Calculated properties

Crystal & Space group & Case & observed & Theory & Remark & Calculated optical band gap [eV] \\
\hline
thallium tantalum sulfide TlTaS₃ & Pnma, #62 & structure from r2SCAN relaxation & optical gap = 0.78 eV (at an unstated temperature) & G0W0 and the Wannier-Mott model, for the lowest exciton, which may be dark or indirect & with the binding by the Wannier–Mott model & 1.24 \\
rock-salt BaSe & Fm-3m, #225 & at the r2SCAN+rVV10 geometry & band gap = 3.7 eV & r2SCAN with spin-orbit coupling, by independent particles and with the shift to HSE06's gap, where absorption reaches 1 per μm & by direct transitions alone, 0.21 eV above the indirect gap & 2.88 \\
tetragonal CsPb2Br5 & I4/mcm & on the r2SCAN+rVV10 structure & optical gap = 3.8 eV (powder, diffuse reflectance onset) & r2SCAN+rVV10 with independent particles and HSE06's gap, where absorption reaches 1 per μm & by direct transitions alone, 0.32 eV above the indirect gap & 4.19 \\
sillenite Bi₁₂GeO₂₀ & - & structure from r2SCAN relaxation & optical gap = 3.0 eV (absorption edge, approximate) & G0W0 and the Bethe-Salpeter equation, for the lowest exciton, which may be dark or indirect & estimated for the indirect exciton, with the direct one at 3.87 eV & 3.53 \\